DFT results

At the PET-MAD-S 1.6 (machine-learned potential) level, Mo3 W1 (010) (space group Immm) (4.4 Å film) shows a specific surface energy of 3.00 J/m^2.

At the PBE+D3 level, an atomically thin sheet of S3 Sb4 Se3 (space group P2/m) (2 layers) shows a hole effective mass m_h* harmonically averaged over directions of 0.377 mₑ.

At the MACE-MPA-0+D3(BJ) (machine-learned potential) level, the (11-20) surface of 15R-ZnS (space group R3m) (5.8 Å film) shows a specific surface energy of 0.72 J/m^2.

At the HSE06@PBE level, rutile MgF2 (001) (space group P42/mnm) (7.5 Å film) shows a calculated direct gap E_g,dir of 8.161 eV. In the lab, bulk MgF2 (P42/mnm) shows a band gap of 12.2 eV.

At the PET-OMat-S (machine-learned potential) level, Sb2 Sn1 Te4 (space group R-3m) (remark: doubtful: it includes the strain energy of another functional's geometry) shows a formation energy from the elements of -0.18 eV/atom. In the lab, it shows a formation enthalpy of -143.6 kJ/mol, or -0.2126 eV/atom (powder, 298 K, EMF of concentration cells).

At the DFT-PBE level, In1 O3 Sc1 (space group R3c) shows a formation energy from the elements of -2.52 eV/atom.

At the DFT-PBE level, a neutral Ga vacancy (8-fold site) in Li4PtPdGa2 (space group R3m) (32-atom cell) shows an avg. 1NN radial relaxation around the defect (+ outward, − inward) of -0.179 Å and a maximum displacement of a host atom from its unrelaxed position of 0.706 Å.

At the revPBE+D3(BJ) level, β-Si3N4 (space group P63/m) shows a formation energy from the elements of -1.18 eV/atom. In the lab, it shows a formation enthalpy of -828 kJ/mol (powder, 298.15 K, fluorine combustion calorimetry).

At the DFT (LDA) level, Mg1 O2 Zn1 (space group P4/mmm) shows an average electronic part of the relative permittivity of 4.297 and a direction-averaged n(0) of 2.073.

According to WC, a sheet of BiSbSeTe2 (remark: doubtful) has an ionization energy of 5.28 eV.

At the DFT-PBEsol level, As1 Ga2 In1 Sb2 (space group P3m1) shows a density of states within about 0.2 eV of the Fermi energy of 0.083 states/eV per atom.

At the DFT-PBEsol level, In substituting for Zr in cubic perovskite BaZrO3 (1 in 8) shows a unit-cell edge length a of 4.187 Å, an average of the 6 shortest interatomic distances from the doping site of 2.149 Å and a per-atom volume change ΔV/V_0 of 0.357 %.

According to DFT-PBEsol, a neutral C-on-Si antisite in Si4Ge3C (space group P-43m) (64-atom cell) has a density of states within about 0.4 eV of the Fermi energy of 0.130 states/eV per atom.

According to DFT-PBEsol, EuFe2As2 (space group I4/mmm) has a unit-cell edge length a of 3.931 Å and a c of 10.36 Å. When it is measured, a = 3.916, c = 12.104 Å (single crystal, 295 K, single-crystal X-ray diffraction).

At the DFT (r2SCAN) level, a neutral W vacancy (6-fold site) in As3 W2 (space group C2/m) (30-atom cell, As-rich) (remark: doubtful: it includes the strain energy of another functional's geometry) shows a formation enthalpy of 1.42 eV.

At the DFT-PBEsol level, Al8 Co1 Cu1 Rh2 (space group Cmmm) shows a calculated bandgap of 0.00 eV.

At the PET-MAD-S 1.6 (machine-learned potential) level, In1 Sc2 (11-20) (space group P63/mmc) (5.1 Å film) shows a specific surface energy of 1.17 J/m^2.

At the optB88-vdW level, Ge substituting for Al (site 2 of 3) in Al3 Be2 Ga1 O8 (space group Pm) (1 in 9) (remark: doubtful: it includes the strain energy of another functional's geometry) shows a substitution energy E_sub of 6.06 eV.

At the MS2 level, Al2 Fe3 Si3 (space group P-1) shows a calculated maximum bandgap in the neighbourhood of the Fermi energy of 0.546 eV and a calculated E_LUMO − E_HOMO of 0.546 eV. Experimentally, it has a band gap of 0.18 eV (polycrystal, Arrhenius plot of resistivity).

At the rev-vdW-DF2 level, S1 Se3 Tl4 (space group Fmm2) shows a volume of 28.7 Å³/atom.

At the DFT-PBEsol level, vanadium substituting for Ti in O3 Sr1 Ti1 (space group R3m) (14.3% V) shows a unit-cell edge length a of 5.490 Å, a c of 6.726 Å, an average of the 6 shortest interatomic distances from the doping site of 1.906 Å and a per-atom volume change ΔV/V_0 of -1.010 %.

At the PBE0@PBE level, an atomically thin sheet of Se1 Te1 W1 (space group R3m) (3 layers) (remark: doubtful: the step to a band edge, which was taken from another method's bands, may not hold here) shows an ionization energy of 5.84 eV.

According to DFT (r2SCAN), Nb1 Si8 Ta1 Ti2 V4 (space group Amm2) has a density of states within about 0.4 eV of the Fermi energy of 0.552 states/eV per atom.

According to PET-OMat-S+D3(BJ) (machine-learned potential), Se substituting for As (next to 1 Al and 3 Ga) in Al1 As3 Ga2 (space group Cm) (under -1% of biaxial strain in the (001) plane, 1 in 15) has a substitution energy E_sub of -0.18 eV.

At the revTPSS level, an atomically thin sheet of Ga2 Se1 Te1 (space group P63mc) (4 layers) shows an effective mass of electrons of 0.15 mₑ.

According to DFT-PBEsol, N substituting for O (2-fold site) in Bi1 Nb1 O8 Si2 (space group I-4m2) (1 in 24) has a substitution energy E_sub of 4.16 eV.

At the DFT-PBE level, Hg4 S5 Zn1 (11-20) (space group R3m) (4.2 Å film) shows a calculated bandgap of 1.41 eV.

At the DFT-PBE level, Ni1 Pt1 Te2 (11-20) (space group R3m) (5.8 Å film) shows a density of states within about 0.2 eV of the Fermi energy of 0.670 states/eV per atom.

According to DFT-PBE, Ge1 Ni2 Si1 (001) (space group P21) (9.2 Å film) has a work function φ of 4.58 eV.

At the PET-OMat-S (machine-learned potential) level, Al1 Ga2 In3 S4 Te4 (space group Pm) shows an elastic-constant Debye temperature T_D of 126.1 K.

At the MACE-MPA-0 (machine-learned potential) level, TiWAl6 (space group C2/m) shows a formation energy from the elements of -0.30 eV/atom.

At the DFT-PBEsol level, Zr2CN (space group P4/mmm) shows a density of states at the Fermi level of 0.246 states/eV per atom and a mean carrier speed at the Fermi energy of 8.092 10⁵ m/s.